First-principles data

With DFT (LDA), we obtain for Mo6PtNi (P4/mmm, #123) a N(E) within ~0.2 eV of E_F of 0.817 states/eV per atom.
With DFT-PBEsol, we obtain for Mn2FeTe3 (R-3c, #167) (ε_biax = +1.5% in the (0001) plane) a maximum atom-resolved spin moment of 3.135 Bohr magnetons and an average in-plane stress (tensile positive) of 1.548 GPa.
With TPSS, we obtain for HfSnSSe3 (P3m1, #156) an electron band mass of 0.38 m_0.
With DFT-PBEsol, we obtain for L12 TaCo3 (Pm-3m, #221) a volume of 12 A^3/atom. In the lab, it shows a volume of 12.36 Å³/atom (diffraction).
With PET-OMat-S (machine-learned potential), we obtain for FeCoPt (P3m1) a volume of 13 A^3/atom.
Calculations on HfZr2TiO8 (I-4, #82) (+1% axial strain in the [001] direction) with revTPSS yield a m_h* (harmonic average over directions) of 1.567 m_0.
Calculations on ordered AlP0.5As0.5 (Cm, #8) (external pressure of 1.5 GPa) with DFT-PBEsol yield a d_max from As to its first coordination shell of 2.444 Å and a ΔV/V of -1.801 %.
With DFT-PBE, we obtain for GeC7 (P-43m, #215) (ε_biax = +1% in the (001) plane) a m_h* (harmonic average over directions) of 0.347 m_0, an energy relative to the unstrained structure of 2.489 meV atom⁻¹ and an average in-plane stress (tensile positive) of 7.290 GPa.
With PET-OMat-S (machine-learned potential), we obtain for ordered AlP0.2As0.8 (R3m, #160) an arithmetic mean of the Voigt and Reuss shear moduli of 40.90 GPa, a Young's modulus (Voigt–Reuss–Hill average) of 102.8 GPa, a second-order elastic constant C11 of 132.0 GPa, a second-order elastic constant C12 of 43.81 GPa, a second-order elastic constant C13 of 34.86 GPa and a second-order elastic constant C33 of 141.5 GPa.
Calculations on FeCo2Ga (Cmmm, #65) with DFT-PBEsol yield a net magnetic moment μ of 1.3 μB per atom. As measured, FeCo2Ga (Fm-3m) has a saturation moment per atom of 1.292 μB.
With DFT-PBEsol, we obtain for ThIr2 (Fd-3m) a volume of 18 A^3/atom. When it is measured, the volume is 18.60 Å³/atom (diffraction).
With SevenNet-l3i5 (machine-learned potential), we obtain for Ce2ScLuO6 (P3m1, #156) a heat of formation of -3.4 eV per atom.
Calculations on alpha-Bi2O3 (ε_biax = -3% in the (010) plane) with DFT-PBEsol yield a m_h* (harmonic average over directions) of 1.245 m_0, an energy relative to the unstrained structure of 14.25 meV atom⁻¹ and an average in-plane stress (tensile positive) of -4.617 GPa.
With PET-OMat-S (machine-learned potential), we obtain for KCrSe2 (R-3m, #166) a volume of 24 A^3/atom.
Calculations on AlCl3 (R-3, #148) (with the lattice vectors of FeCl3) with DFT (LDA) yield a m_h* (harmonic average over directions) of 1.209 m_0.
Calculations on Sr2RhO2S2 (I4/mmm, #139) with DFT-PBEsol yield a spin polarization near E_F of -46.86 % and a maximum atom-resolved spin moment of 0.518 Bohr magnetons.